* La2FeScO6 (P4/mmm), at 5 GPa: DFT (PBE) magnetization M 0.24 Bohr magnetons per atom
* LaTi2NbO7 (Cmcm, #63): DFT (PBE) magnetization M 0.18 Bohr magnetons per atom
* Li2VO2 (C2/m, #12): DFT (PBE) magnetization M 0.00 Bohr magnetons per atom
* VSn2S6 (P-3m1, #164), at 3 gigapascals: HSEsol magnetization M 0.11 Bohr magnetons per atom
* Cu2F3 (R-3c, #167): revPBE magnetization M 0.20 Bohr magnetons per atom
* RhCo3Al10 (P63/mmc, #194): DFT (PBE) magnetization M 0.00 Bohr magnetons per atom
* CrCl3, 2D sheet: MS2 magnetization M 0.75 Bohr magnetons per atom
* RbFeMo2O8 (P-3m1, #164): PBE+U magnetization M 0.42 Bohr magnetons per atom
* NiAs-type CrTe: HSE06 hybrid DFT (remark: not the ground state) magnetization M 0.00 Bohr magnetons per atom; vs observed: saturation moment per atom 1.065 μB (10 K, magnetisation against field)
* FeS (I-4m2, #119): DFT-LDA magnetization M 0.00 Bohr magnetons per atom
* TiOF (R-3m, #166), (0001) in-plane biaxial strain of -0.5%: SCAN magnetization M 0.33 Bohr magnetons per atom
* FeNiTi2O6 (R3, #146), (0001) in-plane biaxial strain of +2%: DFT (PBE) magnetization M 0.60 Bohr magnetons per atom
* PdNi2 (I4/mmm, #139), ferromagnetic (110) planes stacked antiferromagnetically: WC magnetization M 0.00 Bohr magnetons per atom
* FePtNi (P3m1), -1% biaxial strain in the (0001) plane: DFT (PBE) magnetization M 1.23 Bohr magnetons per atom
* HfNbV2O8 (C2/m, #12), (100) biaxial strain, ε_∥ = +2.4%, ε_⊥ = 0: RPBE magnetization M 0.25 Bohr magnetons per atom
* ZrMnFe (Cm, #8): DFT (PBE) magnetization M 0.00 Bohr magnetons per atom
* CsCrW2O8 (Pccm, #49): PBE+U magnetization M 0.25 Bohr magnetons per atom
* NaLiFe2F6 (Amm2, #38), ferromagnetic (100) planes stacked antiferromagnetically: PBEsol0 magnetization M 0.00 Bohr magnetons per atom
* Fe3CoNi8 (Pmmm, #47): DFT (PBEsol) magnetization M 1.26 Bohr magnetons per atom
* TiBiFe2O6 (R3, #146): DFT (PBE) magnetization M 0.01 Bohr magnetons per atom
* La2MnCoGa2 (P4/nmm, #129): DFT (PBE) magnetization M 0.00 Bohr magnetons per atom
* CuZn2CdO4 (Pm): DFT (PBE) (remark: doubtful: the cell isn't fully relaxed) magnetization M 0.00 Bohr magnetons per atom
* KLaCrO3 (C2, #5): PBE+U magnetization M 0.00 Bohr magnetons per atom
* MnBi2P2I2 (R-3m, #166), (0001) biaxial strain, ε_∥ = -1.5%, ε_⊥ = 0: rev-vdW-DF2 magnetization M 0.70 Bohr magnetons per atom